First-principles data

ZnSrBaTeO₆ (space group F4̄3m) by HSE06 -> calculated least direct gap 2.94 eV
C₂SO₄F₄ (space group P2₁/c) by r2SCAN+rVV10 -> calculated least direct gap 5.39 eV
ilmenite-type ZnTiO3 (space group R-3) by r2SCAN -> calculated least direct gap 3.51 eV; vs experimental value: band gap = 3.06 eV
trigonal GeSb₄Te₇ by HSE06+D3 -> calculated least direct gap 0.12 eV, calculated band gap with spin-orbit coupling 0.00 eV, density 6.84 g/cm³, energy above competing phases 0 meV/atom; vs experimental value: density = 6.503 g/cm³ (trigonal, calculated from lattice parameters); GeSb4Te7 (amorphous): optical gap = 0.5 eV (film, optical transmission)
Na2Ti3O7-type Ti₃Li₂O₇ by HSE06 -> calculated least direct gap 4.89 eV, density 3.44 g/cm³, energy above competing phases 16 meV/atom
Au₂S (space group Pn3̄m) by HSEsol -> calculated least direct gap 2.69 eV, calculated band gap with spin-orbit coupling 2.24 eV, density 9.81 g/cm³, energy above competing phases -25 meV/atom; vs experimental value: density = 11 g/cm³ (cubic, 298 K)
GaZnON (space group Pca2₁) by HSE06 -> calculated least direct gap 2.68 eV, calculated band gap with spin-orbit coupling 2.68 eV
V₃Ba₂O₉ (space group Cc) by r2SCAN+U -> calculated least direct gap 1.61 eV
AgIn3P2Te2 (space group Cm) by HSE06 -> calculated least direct gap 0.12 eV, calculated band gap with spin-orbit coupling 0.06 eV
rhombohedral AlLaO₃ by HSE06 -> calculated least direct gap 5.52 eV, calculated band gap with spin-orbit coupling 5.48 eV, density 6.55 g/cm³, energy above competing phases -44 meV/atom; vs experimental value: band gap = 5.6 eV (single crystal, optical measurement), band gap = 5.6 eV (perovskite), density = 6.532 g/cm³ (perovskite, from unit-cell volume)
CuGaGeTe4 (space group I-4) by HSE06 -> calculated least direct gap 1.26 eV, calculated band gap with spin-orbit coupling 0.53 eV
Zr₅BaO₁₁ (space group P2₁/c) by r2SCAN -> calculated least direct gap 4.79 eV
stannite Cu2CdSnS4 (space group I-42m) by r2SCAN+rVV10 -> calculated least direct gap 0.28 eV; vs experimental value: band gap = 1.39 eV (tetragonal)
diamond-cubic Ge, treated as non-magnetic by r2SCAN -> calculated least direct gap 0.36 eV
Ge₂S (space group Cmcm) by HSE06 -> calculated least direct gap 0.40 eV
Cs2BiSb2 (space group Fmmm) by r2SCANh -> calculated least direct gap 0.75 eV, density 4.73 g/cm³, energy above competing phases 16 meV/atom